- BeSiP₂ (Cmmm, #65): DFT-r2SCAN bulk modulus B0 91 GPa
- Cu(NO₃)₂ (P2₁/c, #14): r2SCAN+U+rVV10 (remark: the magnetic order is undecided) largest site-resolved magnetic moment 0.66 μ_B, net magnetization 0.11 T, ferromagnetic stabilization energy relative to the lowest competing magnetic order 0.0 meV per magnetic atom
- CaInS₂Cl (P3m1, #156): DFT-HSE06 calculated minimum vertical gap between the valence and conduction bands 2.30 eV, calculated fundamental gap including spin–orbit effects 2.27 eV, calculated density 3.02 g/cm3, ΔE vs. competing phases 17 meV per atom
- YAuS2 (R-3m): r2SCAN+rVV10 E_form -1.47 eV per atom
- Sr₂WO₅ (Pnma, #62): r2SCANh calculated minimum vertical gap between the valence and conduction bands 4.21 eV, calculated fundamental gap including spin–orbit effects 4.16 eV, calculated density 6.70 g/cm3, ΔE vs. competing phases 13 meV per atom [measured: Sr2WO5 (Pna21): band gap 4.0 eV (powder, UV-vis diffuse reflectance)]
- CdIn₃₉Bi₃₉O (Pm, #6): r2SCAN+rVV10 bulk modulus B0 34 GPa
- Hf₈Hg₃B₄Bi₅ (P-6m2, #187): r2SCAN+rVV10 volume per atom 21.5 A^3/atom
- MnFe (Pmma, #51): DFT-r2SCAN largest site-resolved magnetic moment 3.62 μ_B, net magnetization 0.00 T, Fermi-level spin polarization magnitude 0.00 %
- Na₇C₁₈(BH₄)₃ (P3m1, #156): r2SCAN+rVV10 shear modulus of elasticity 54 GPa, elastic modulus 132 GPa
- P₂O₅ (C2/c, #15): GW (G0W0 from r2SCAN) calculated band gap Eg 8.36 eV [measured: P2O5 (amorphous): optical gap 8.6 eV (UV absorption edge)]
- Ta₂Ir₈Si (P4/mmm, #123): DFT-r2SCAN magnetic moment per atom 0.00 μ_B/atom
- La₅Tl₂ (C2/c, #15): DFT-r2SCAN calculated density 7.77 g/cm3, ΔE vs. competing phases 36 meV per atom, crystal binding energy relative to isolated atoms 3.73 eV per atom, D(EF) 1.07 per eV per atom
- Zn₄Fe₂O₇ (P2₁/m, #11): r2SCAN+U volume per atom 20.2 A^3/atom
- Li₂Pt₄GeSi (P4/mmm, #123): r2SCAN+rVV10 volume per atom 13.3 A^3/atom
- CdZn3S4 (I-42m): DD-r2SCANH with spin-orbit coupling Eg^dir − Eg (DD-r2SCANH) 0.00 eV
- LaYAl₂O₆ (Pmn2₁, #31): DFT-r2SCAN volume per atom 10.6 A^3/atom
- Ga₂GeTe₄ (R-3m, #166): r2SCAN+rVV10 volume per atom 30.9 A^3/atom
- NaNbO₃ (Cc, #9): DFT-r2SCAN volume per atom 15.2 A^3/atom [measured: NaNbO3 (Pbcm): volume 11.88 Å³/atom (diffraction)]
- Rh₂ZnTe (P4/nmm, #129), (001) face, slab: large: learned potential, on a structure that it relaxed and DFT didn't MLIP adsorption energy of H (MLIP-relaxed structure, no DFT relaxation) -0.25 eV, adsorption energy of OOH predicted by a machine-learned interatomic potential on its own optimized structure, with no DFT optimization 4.99 eV, machine-learning force field (MLFF) ΔE_ads(H) − ΔE_ads(OOH) after MLFF relaxation with no DFT refinement -5.23 eV
- CrCoB (Pnma): DFT-PBEsol E_form -0.40 eV per atom
- Rb3Li2CuMg2ZnTeS5 (Imm2): r2SCAN+rVV10 calculated density 3.50 g/cm3, crystal binding energy relative to isolated atoms 3.51 eV per atom
- Ti₃TaO₃N (P-62m, #189): DFT-r2SCAN bulk modulus B0 245 GPa
- KCu₁₆Be₇Si₈Te₃₁Br (Cm, #8): HSEsol calculated density 5.58 g/cm3, ΔE vs. competing phases 49 meV per atom
- LuZnAsO (P4/nmm, #129): DFT-HSE06 calculated minimum vertical gap between the valence and conduction bands 1.70 eV, calculated fundamental gap including spin–orbit effects 1.58 eV, calculated density 8.18 g/cm3, ΔE vs. competing phases 27 meV per atom
- Zr28Ti8In8Pb5SnC20Bi6Te (Cm): DFT-PBEsol volume per atom 18.5 A^3/atom
- KTlLa₂Th₂Ti₂O₁₂ (Pmma, #51): DFT-r2SCAN bulk modulus B0 99 GPa
- La₃Cu₃Sn₂Se₂ (I2₁3, #199), (110) face: DFT-r2SCAN (remark: may be polar) surface energy σ 0.86 J/m^2
- (SF₆)(F₂) (C2/c, #15), (110) face: r2SCAN+rVV10 surface energy σ 0.08 J/m^2
- Ag2SnCl4 (Fmm2): DFT-HSE06 calculated minimum vertical gap between the valence and conduction bands 3.00 eV
- Co₇Al₄Te₂ (P4mm, #99): DFT-r2SCAN bulk modulus B0 102 GPa
- KSr₂Nb₃Os₈Sn₅ (P4/mmm, #123): DFT-r2SCAN E_form -0.08 eV per atom
- LaPdGe (I4₁md, #109): DFT-r2SCAN calculated density 7.60 g/cm3, ΔE vs. competing phases 7 meV per atom, crystal binding energy relative to isolated atoms 4.98 eV per atom, D(EF) 0.55 per eV per atom